Simulation summary

compound, space group, system, method, remark, result, experiment
Pt₃TeO₆, R3, -, PBEsol, -, formation enthalpy -0.26 eV atom⁻¹, -
InGa₅Te₅Se, -, ultrathin sheet, RPBE, doubtful, VBM depth below vacuum 5.20 eV, -
In4SeS3, P1, -0.75% biaxial strain in the (001) plane, r2SCAN+D3(BJ), -, lattice parameter along the a axis 6.000 Å; b 6.009 Å; lattice constant c 6.137 Å; density 5.423 g/cm³; ⟨d_NN⟩ 2.570 Å; shortest Se–X distance (X in the first shell) 2.659 Å, -
MgO, Pm-3n, -, PET-OMAD-S (machine-learned potential), -, cell volume per atom 14.6 Å³ per atom, MgO (Fm-3m): volume 9.34 Å³/atom (diffraction)
MnFeCo₂Ni₄ intermetallic, Pmm2, shear strain of +3% between the [010] and [001] directions, MEAM (force field), -, ΔE vs. the undeformed cell 2.886 meV per atom; stress in shear 2.738 GPa, -
Cd₂AsH, P4/mmm, -, PBEsol, without LO-TO splitting, highest Γ-point phonon frequency 551 cm⁻¹, -
NaAgCl2, P-3m1, -2.25% biaxial strain in the (0001) plane, GLLB-SC, -, calculated E_gap 3.51 eV, -
trilithium hexafluorovanadate (Li₃VF₆), R3̄, -, PBE, -, calculated E_gap 0.00 eV, -
RuCuCo intermetallic, P3m1, -, PBE, -, density of states N(E) averaged over approximately E_F ± 0.4 eV 1.135 states/eV per atom; maximum local spin moment 1.342 μ_B, -
RuCoAl₂ intermetallic, P4/mmm, at 9 GPa, PW91, -, density of states N(E) averaged over approximately E_F ± 0.2 eV 0.497 states/eV per atom; average Fermi velocity 4.292 10⁵ m/s, -
gallium aluminum nitride (GaAl₃N₄), Pmm2, -, rSCAN, -, calculated E_gap 3.13 eV, "GaAl3N4 (alloy, P63mc): band gap 5.2 eV (film, doped, 295 K, photoluminescence)"
GeSnO₄, Pmn2₁, -, MACE-MPA-0 (machine-learned potential), -, formation enthalpy -1.76 eV atom⁻¹, -
elemental silicon (Si), -, -, spline MEAM (force field), -, cell volume per atom 20.0 Å³ per atom, volume 20.02 Å³/atom (diffraction)
Ag₉InSnBi intermetallic, P3m1, -, PBEsol, -, density of states N(E) averaged over approximately E_F ± 0.4 eV 0.329 states/eV per atom, -
yavapaiite-type BaMoP₂O₈, -, -, WC, -, total magnetic moment per atom 0.17 μ_B/atom, -
indium aluminum nitride (In₅AlN₆), Cm, "uniaxial strain ∥ [100]: +2.25%, transverse dimensions constant", PBEsol, -, ⟨d_NN⟩ 2.079 Å; shortest N–X distance (X in the first shell) 1.908 Å; longest N bond length in the first coordination shell 2.243 Å, -
potassium hexabromoselenate(IV) (K₂SeBr₆), Fm3̄m, -, PBEsol, -, cell volume per atom 30.8 Å³ per atom, volume 30.91 Å³/atom (diffraction)
Ti2SiPb, P-6m2, -1.5% biaxial strain in the (0001) plane, PBEsol, -, calculated E_gap 0.00 eV, -
B2NP, P-6m2, -, rev-vdW-DF2, -, formation enthalpy 0.11 eV atom⁻¹, -
MgZn7O8, R3m, -1.5% biaxial strain in the (10-10) plane, PET-OMAD-S (machine-learned potential), -, ΔE vs. the undeformed cell 2.954 meV per atom; average in-plane stress (tensile positive) -2.656 GPa, -
barium magnesium sulfide (BaMgS₂), R3̄m, -, PET-OMAD-S+D3(BJ) (machine-learned potential), -, second-order elastic constant C44 41.59 GPa; ν_H 0.290; longitudinal wave velocity of the polycrystalline aggregate 5.016 km s⁻¹; S-wave velocity of the polycrystalline material 2.727 km s⁻¹; elastic Debye temperature θ_D 318.5 K, -
CuIr intermetallic, P3̄m1, -, vdW-DF-cx, -, density of states N(E) averaged over approximately E_F ± 0.2 eV 0.787 states/eV per atom, -
Al₂V₃Mo₃ intermetallic, Pmm2, -, PBEsol, -, calculated E_gap 0.00 eV, -
GeSi9, R3m, +0.8% uniaxial strain along [0001], PBEsol, -, lattice parameter along the a axis 3.854 Å; lattice constant c 47.60 Å; density 2.648 g/cm³; ⟨d_NN⟩ 2.362 Å; shortest Ge–X distance (X in the first shell) 2.378 Å; longest Ge bond length in the first coordination shell 2.411 Å, -
monoclinic Gd2O3, C2/m, -, PBEsol, -, closest interatomic contact involving gadolinium 2.215 Å, -
cesium nickel fluoride (CsNiF₄), P4/n, -, PBE+U, -, lattice parameter along the a axis 7.851 Å; lattice constant c 6.381 Å, -
MgHfO3, R3c, -, HSE06@PBE, -, calculated min. direct gap 7.051 eV, -
cadmium tin diarsenide (CdSnAs₂), P3m1, at 2 GPa, LDA, -, lattice parameter along the a axis 4.210 Å; lattice constant c 6.860 Å; density 6.008 g/cm³; ⟨d_NN⟩ 2.544 Å; average of the 4 shortest interatomic distances from the Sn site 2.630 Å, "CdSnAs2 (chalcopyrite, I-42d) at ambient pressure: density 5.72 g/cm³"
trigonal Te, P3121, +1.5% biaxial strain in the (11-20) plane, r2SCAN+D3(BJ), -, calculated min. direct gap 0.230 eV, unstrained Te (P3121): band gap 0.33 eV
Sn₃SiO₈, Pmmm, -, HSE06, -, calculated min. direct gap 2.568 eV, -
Ca₃Ag₃P₂As, P6̄, "ε_[11̄00] = -1%, uniaxial", LDA, -, calculated E_gap 0.00 eV, -
osmium nickel gallium oxide (OsNi₂GaO₆), P2₁/c, -, PBE+U, -, cell volume per atom 10.3 Å³ per atom, -